Calculated properties

We ran GFN1-xTB (tight binding) on MoS<sub>2</sub>Se<sub>2</sub>W (No. 156) (+2% strain along the [11-20] axis, no transverse cell relaxation) and found that its calculated minimum direct energy gap is 1.164 eV. When MoS2Se2W (alloy, P63/mmc) is measured, the optical gap is 1.74 eV (nanostructure, UV-Vis absorbance).
When wurtzite zinc sulfide (No. 186) (-3% axial strain in the [1-100] direction) is calculated with GLLB-SC, the hole effective mass (harmonic mean over directions) is 0.530 m_e. When unstrained ZnS (P63mc) is measured, the hole mass is 1.4 m_e (along c, top).
When AlInO<sub>6</sub>Zn<sub>3</sub> (No. 160) (-3.6% axial strain in the [1-100] direction) is calculated with GGA-PBEsol, the elastic strain energy is 6.989 meV atom⁻¹ and the stress along the uniaxial loading direction (positive for tension) is -5.087 GPa.
When KBaZrNbO6 (F-43m) (+1.6% biaxial strain in the (001) plane) is calculated with GGA-PBEsol, the lowest ω<sub>opt</sub>(Γ) (< 0 if imaginary) is -83.52 cm-1, the ε<sub>∞</sub> (isotropic average) is 5.388, the mean long-wavelength refractive index is 2.321 and the refractive index difference n<sub>e</sub> − n<sub>o</sub> is 0.001.
When ClFe<sub>2</sub>N (No. 5) is calculated with GGA-PBEsol, the average distance from the Fe site to its 2 nearest neighbors is 1.810 Å.
When HfO<sub>6</sub>Sn<sub>2</sub>Ti (No. 25) is calculated with MACE-MPA-0 (machine-learned potential), the V/N is 14 Å³ per atom.
When HfMgZr<sub>2</sub> (No. 25) is calculated with GGA-PBEsol, the DOS near E<sub>F</sub> (about ±0.2 eV) is 1.128 states/eV per atom.
We ran PBEsol+D3(BJ) on CsBr (cesium bromide) (No. 221) (at the lattice parameters of CsI) and found that its electron effective mass m* is 0.32 m_e.